DFT results

HSE06 run on Rb2SnAs2 [Ibam, orthorhombic] finished: calculated least direct gap = 1.87 eV
r²SCAN run on BaSi(BO3)2 [C2/c] finished: calculated least direct gap = 5.16 eV
PBE run on Cs3LuBr6 [P21/c] finished: calculated least direct gap = 4.48 eV
HSE06 run on Sr2BN2(N3) [P2/m] finished: calculated least direct gap = 1.79 eV
HSE06 run on La2TiVO6 [R-3, rhombohedral] finished: calculated least direct gap = 2.01 eV, density = 6.42 g/cm³
r²SCANh run on MoSiN2 [I-42d, tetragonal] finished: calculated least direct gap = 0.55 eV, density = 5.75 g/cm³, energy above competing phases = 511 meV/atom
r²SCAN run on TlInS2 [C2/c, monoclinic] finished: calculated least direct gap = 1.78 eV [experimental value: smallest direct gap 2.28 eV (monoclinic layered, 300 K, optical measurements)]
HSE06 run on LaSbSiO6 [P312, trigonal] finished: calculated least direct gap = 5.97 eV
HSE06 run on CaCO2(SO4) [C2/c, monoclinic] finished: calculated least direct gap = 7.17 eV
HSE06 run on AgBiS2 [P-3m1, trigonal] finished: calculated least direct gap = 1.83 eV
r²SCAN run on Y3AuO6 [P-1], no spin finished: calculated least direct gap = 2.44 eV
HSE06 run on KAuSe2 [P4/mbm, tetragonal] finished: calculated least direct gap = 2.02 eV, density = 5.71 g/cm³, energy above competing phases = -17 meV/atom
HSE06 run on TeBr [C2/m, monoclinic] finished: calculated least direct gap = 1.47 eV
HSE06 run on KLi2(OH)3 [Ama2, orthorhombic] finished: calculated least direct gap = 6.78 eV
HSE06 run on Cs2CuTaSe4 [C2, monoclinic] finished: calculated least direct gap = 2.91 eV
HSE06 run on K4Ta3NbO12 [R-3m] finished: calculated least direct gap = 5.10 eV